First-principles data

Within PBE+D3(BJ), rock-salt LiF (under 1.5 GPa) is found to have a volume of 7.8 Å³/atom. When LiF (Fm-3m) at ambient pressure is measured, the volume is 8.17 Å³/atom (diffraction).

Within r²SCAN, In2NSb (space group R3m) (on the lattice of In2NAs) is found to have a density of states within about 0.2 eV of the Fermi level of 0.260 states/eV per atom, a Drude plasma energy (mean over directions) of 3.191 eV, a Drude plasma energy (in the basal plane) of 3.629 eV, a Drude plasma energy (along c) of 2.051 eV, a resistivity times mean free path, ρλ (mean over directions) of 30.25 10⁻¹⁶ Ω m² and a resistivity times mean free path, ρλ (in the basal plane) of 24.55 10⁻¹⁶ Ω m².

Within r²SCAN, TaTiC2 (space group R-3m) is found to have a resistivity from phonons at 300 K (in the basal plane) of 16.01 μΩ cm, a resistivity from phonons at 300 K (along c) of 15.44 μΩ cm, an electron-phonon coupling constant λ of 0.542 and an electrons' mean free path at 300 K of 6.264 nm.

Within GGA-PBEsol, rock-salt KCl (space group Fm-3m) is found to have a lattice constant a of 6.247 Å, a density of 2.031 g/cm³, a mean distance to the nearest neighbour of 3.124 Å and a mean distance from Cl to its 6 nearest neighbours of 3.124 Å. Experiment gives it a = 6.3 Å (298 K) and a density of 1.99 g/cm³ (sylvite, specific gravity).

Within r²SCAN, IrLaSi3 (space group I4mm) (under biaxial strain of +2% in the (001) plane) is found to have a volume of 18.6 Å³/atom. Measurements on unstrained IrLaSi3 (I4mm) find a volume of 17.99 Å³/atom (diffraction).

Within MACE-MPA-0 (machine-learned potential), Ba2N (space group R-3m) (+2.4% biaxial strain in the (0001) plane, other dimensions held) is found to have an energy relative to the unstrained cell of 8.594 meV/atom and a mean in-plane stress, positive in tension of 1.540 GPa.

Within WC, Nb2Ta (space group Fd-3m) (remark: without LO-TO splitting) is found to have a highest zone-center phonon of 363 cm-1.

Within r²SCAN, ordered Ga0.5Al0.5P (space group P-4m2) (+2% biaxial strain parallel to (001), zero out-of-plane strain) is found to have an electron effective mass of 0.29 m_e.

ordered Sn0.5Si0.5O2 (space group I-4) was studied in PET-OMAD-S (machine-learned potential), where its elastic constant C44 equals 21.03 GPa, its Poisson's ratio (Hill average) equals 0.179, its longitudinal speed of sound in a polycrystal equals 3.534 km/s, its transverse speed of sound in a polycrystal equals 2.209 km/s and its elastic Debye temperature equals 277.3 K.

Al2GaN3 (space group I4/mmm) (under biaxial strain of -2.25% in the (100) plane) was studied in PBE0@PBE, where its theoretical band gap equals 4.91 eV. Experimentally, Al2GaN3 (alloy, P63mc) has a band gap of 4.87 eV (film, optical transmittance and reflectance).

Within GGA-PBEsol, MgZnO2 (space group P-4m2) (+2% biaxial strain in the (100) plane) is found to have a bulk modulus of 120 GPa.

Within GFN1-xTB (tight binding), ordered Sn0.25Si0.75 (space group Fmm2) (under biaxial strain of +1% in the (001) plane) is found to have a volume of 25.7 Å³/atom.

Within MACE-MPA-0 (machine-learned potential), zincblende MgSe is found to have a volume of 27.1 Å³/atom.

LiLa3 (space group Pm-3m) was studied in GGA-PBEsol (remark: doubtful: the cell and its end members may not have kept one structure), where its energy of mixing from La and Li in the Fm-3m structure equals 143.1 meV/atom.

Within PBEsol on HSE06 bands + SOC, delafossite InAgO2 (space group R-3m) is found to have an electron mobility at 300 K (mean over directions) of 344.9 cm²/(V s), an electron mobility at 300 K (in the basal plane) of 305.5 cm²/(V s), an electron mobility at 300 K (along c) of 423.7 cm²/(V s), a hole mobility at 300 K (mean over directions) of 17.32 cm²/(V s), a hole mobility at 300 K (in the basal plane) of 18.73 cm²/(V s) and a hole mobility at 300 K (along c) of 14.52 cm²/(V s). In the lab, InAgO2 (delafossite, R-3m) shows an electron mobility of 1.4 cm²/(V s) (film, 3.3e+20 carriers per cm³, 298 K, Hall mobility, Sn-doped, degenerate n-type) and an electron mobility of 1.4 cm²/(V s) (film, 3.3e+20 carriers per cm³, 298 K, Hall mobility, n-type, Sn doped).

B3 AlP was studied in GW (G₀W₀@PBE), where its theoretical band gap equals 2.36 eV. Experimentally, it has a band gap of 2.42 eV (298 K).

Within GGA-PBEsol, cubic BP (under 2 GPa) is found to have a mean lattice thermal conductivity at 300 K of 540.2 W/(m K) and a mean lattice thermal conductivity at 300 K with a single isotope of each element of 608.1 W/(m K). In experiments on BP (F-43m) at ambient pressure, the thermal conductivity is 350 W/(m K) (300 K).

Within MACE-MPA-0 (machine-learned potential), CuAl2-type NiTa2 is found to have a volume of 15.7 Å³/atom. Measurements on NiTa2 (I4/mcm) find a volume of 15.55 Å³/atom (diffraction).

Within WC, fcc Ag is found to have a volume of 16.8 Å³/atom. In experiments on it, the volume is 16.87 Å³/atom (diffraction).

Within GGA-PBE, HgH2 (space group P42/mnm) (remark: doubtful: it relaxed to a cell whose proportions differ from the given one's by over 8%) is found to have a volume of 18.6 Å³/atom.

ordered Na1.5Li1.5Sb (space group P-6m2) was studied in mBJ, where its electron effective mass equals 0.44 m_e.

MgAgAs-type SnNiHf was studied in GW (G₀W₀@PBE), where its theoretical smallest direct gap equals 1.869 eV.

TaWMoP3 (space group P3m1) was studied in SevenNet-0 (machine-learned potential), where its formation energy equals -0.66 eV/atom.

Within GGA-PBE, KF (space group Fm-3m) is found to have a volume of 19.9 Å³/atom. Measurements on it find a volume of 19.11 Å³/atom (diffraction).